Computed values

## Y<sub>6</sub>Ni<sub>2</sub>Pd (Immm, orthorhombic)
DFT-r2SCAN results
unscreened plasma energy of free electrons: 1.61 eV
least unscreened plasma energy over polarisations: 1.35 eV
lowest plasmon: 12.31 eV
plasmonic quality −ε1/ε2 at 633 nm: 0.15
sunlight absorbed by an opaque piece: 43 %
daylight through a 10 nm film: 26 %

## C3H8NaO6P (P21/c)
r2SCAN+rVV10 results
elastic constant (C11): 34.7 GPa
elastic constant (C12): 13.7 GPa
elastic constant (C13): 12.1 GPa
elastic constant (C22): 30.4 GPa
elastic constant (C23): 20.7 GPa
elastic constant (C33): 62.4 GPa

## α-BiBr (C2/m, monoclinic)
r2SCAN+rVV10 shifted to the HSE06 gap results
calculated onset above band gap: 0.12 eV
onset of direct absorption at 10 per μm: 2.41 eV
direct absorption at 589 nm: 7.6 per μm
efficiency of an ideal solar cell 0.5 μm thick by direct absorption: 28.4 %

## AgPbBrCl<sub>2</sub> (P2<sub>1</sub>/m, monoclinic)
r2SCAN+rVV10 results
energy above hull: 52 meV/atom
cohesive energy: 3.08 eV/atom
density: 5.84 g/cm³
formation energy with spin-orbit coupling: -0.937 eV/atom

## CaMnAs<sub>2</sub>O<sub>7</sub> (P2<sub>1</sub>/c, monoclinic)
r2SCAN+U shifted to the HSE06 gap results
refractive index at long wavelengths: 1.74
electronic permittivity: 3.02
refractive index at 589 nm: 1.76
birefringence at long wavelengths: 0.047
birefringence at 589 nm: 0.050
Abbe number: 42

## FeRh<sub>4</sub>Ir (Pmmm, orthorhombic)
DFT-r2SCAN results
shear modulus: 125 GPa
Young's modulus: 323 GPa
Poisson ratio: 0.30
density: 13.4 g/cm³
hydrostatic bulk modulus: 266 GPa
universal anisotropy index: 0.74

## AgCu<sub>2</sub>AlSe<sub>4</sub> (I-42m, tetragonal)
DFT-r2SCAN results
colour CIELAB (L*): 28
colour CIELAB (a*): 21
colour CIELAB (b*): -16
colour CIELAB (C*): 27

## RhPt<sub>9</sub>Al<sub>2</sub> (P4/mmm, tetragonal)
DFT-r2SCAN results
states at the Fermi level per eV per atom of its element (Rh 4d): 1.99
states at the Fermi level per eV per atom of its element (Pt 5d): 0.92
states at the Fermi level per eV per atom of its element (Al 3p): 0.12

## C<sub>8</sub>H<sub>18</sub>N<sub>3</sub>S<sub>3</sub>V (P2<sub>1</sub>, monoclinic)
r2SCAN+rVV10 results
electron mass (along b): 9.4 m_e
electron mass (at 12° from the normal to the ab plane): 16 m_e

## MgPt3O6 (Cmmm)
DFT-r2SCAN results
cohesive energy with spin-orbit coupling: 4.57 eV/atom

## Na<sub>2</sub>Co<sub>2</sub>MnO<sub>6</sub> (C2/m, monoclinic)
r2SCAN+U results
effective density of valence states at 300 K: 4.1e+20 per cm³
distance to the next valence band of its spin: 0.10 eV
distance to the valence top of the other spin: 0.14 eV

## Cs<sub>5</sub>GeP<sub>3</sub> (Pnma, orthorhombic)
r2SCAN+rVV10 results
hole mass (along b): 1.9 m_e
hole mass (along a): 3.6 m_e
hole mass (along c): 7.4 m_e

## Sr<sub>3</sub>InN (C2/m, monoclinic)
r2SCAN+rVV10 results
electrons outside the atoms per formula unit: 0.13

## YMnRuP<sub>2</sub> (I-4m2, tetragonal)
DFT-r2SCAN results
mean Bader charge (Y): 1.70 e
mean Bader charge (Mn): 0.68 e
mean Bader charge (Ru): -0.47 e
mean Bader charge (P): -0.95 e

## KInW<sub>2</sub>O<sub>8</sub> (P-3m1, trigonal)
DFT-r2SCAN results
hole mass (in the ab plane): 3.3 m_e
hole mass (along c): 4.5 m_e

## NH<sub>4</sub>WCl<sub>6</sub> (C2/c, monoclinic)
r2SCAN+U+rVV10 results
mean spins with what they induce (W): 1 μB

## SrTe<sub>2</sub> (Pnma, orthorhombic)
DFT-HSE06 results
calculated band gap: 0.97 eV

## ZnIn<sub>14</sub>Sn (P4/mmm, tetragonal)
DFT-r2SCAN results
plasma frequency: 8.75 eV
rms Fermi velocity: 13.2 ×10⁵ m/s
resistivity times mean free path: 8.90 ×10⁻¹⁶ Ω m²
lowest plasma frequency: 8.13 eV
highest plasma frequency: 9.05 eV
resistivity times mean free path along best axis: 8.35 ×10⁻¹⁶ Ω m²

## eulytite (Bi<sub>4</sub>Si<sub>3</sub>O<sub>12</sub>)
DFT-HSE06 results
calculated least direct gap: 5.40 eV
calculated band gap with spin-orbit coupling: 4.73 eV
calculated least direct gap with spin-orbit coupling: 4.79 eV
lab value: optical gap = 4.35 eV (single crystal, transmission cut-off wavelength)

## monoclinic Tl2UCl4F2 (C2/m, No. 12)
r2SCAN+rVV10 shifted to the HSE06 gap results
refractive index at 589 nm (at 46° from c): 1.81
refractive index at 589 nm (at 13° from b): 1.89
refractive index at 589 nm (at 40° from a): 1.90

## FeCo<sub>4</sub>Ir (P4/mmm, tetragonal)
DFT-r2SCAN results
elastic constant (C11): 307 GPa
elastic constant (C12): 150 GPa
elastic constant (C13): 183 GPa
elastic constant (C33): 302 GPa
elastic constant (C44): 160 GPa
elastic constant (C66): 157 GPa

## Bi3VO7 (P-1)
DFT-r2SCAN results
electrons per atom (filled shells, Bi 6s): 1.7
band centre from the valence band top (filled shells, Bi 6s): -8.07 eV
electrons per atom (filled shells, Bi 6p): 1.3
band centre from the valence band top (filled shells, Bi 6p): -3.53 eV
electrons per atom (filled shells, V 3d): 3.0
band centre from the valence band top (filled shells, V 3d): -3.57 eV

## AgIrF<sub>5</sub> (C2/c, monoclinic)
DFT-r2SCAN results
electron density of states mass: 11 m_e
effective density of conduction states at 300 K: 9.4e+20 per cm³
distance to the next conduction band of its spin: 0.00 eV
hole mass: 6.3 m_e
hole density of states mass: 6.3 m_e
effective density of valence states at 300 K: 4e+20 per cm³

## Hf<sub>3</sub>Rh<sub>2</sub>Pd (Cmmm, orthorhombic)
DFT-r2SCAN results
width of hyperbolic range: 0.00 eV
mean interband ε2 from 800 to 2500 nm: 26